According to r2SCAN+SOC, Na2In3Cl5 (C2/m) (remark: doubtful) has a me* of 0.39 mₑ.
At the HSE06 level, AgCuIn2Se4 (I-4) (sheared by +3% between the [001] and [100] axes) shows a theoretical VBM–CBM gap of 0.82 eV. In the lab, AgCuIn2Se4 (alloy, I-42d) shows a band gap of 1.14 eV (film, optical absorption).
At the PBEsol level, Ga5B3Sb8 (R3m) shows a Debye temperature ΘD from the average sound velocity of 296.0 K.
According to HISS, CSi3 (P3m1) has an atomic volume of 14.5 Å³/atom.
At the optB86b-vdW level, CdSnPAs (I2_12_12_1) (+2% biaxial strain in (100), no Poisson relaxation) shows a theoretical VBM–CBM gap of 0.00 eV.
At the SCAN level, Ca3Se2Te (P-3m1) shows a theoretical VBM–CBM gap of 1.88 eV.
According to PBEsol, ScIn2YN4 (R3m) has a softest optical mode frequency at q = 0 (negative if unstable) of 88.72 cm⁻¹, a mean clamped-ion dielectric constant of 9.918 and a mean long-wavelength refractive index of 3.149.
According to HSE06, epsilon-indium sulfide (biaxially strained by -0.5% in the (10-10) plane) has a theoretical VBM–CBM gap of 1.49 eV. Experimentally, unstrained In2S3 (I41/amd) has a band gap of 2.12 eV (powder, optical characterisation).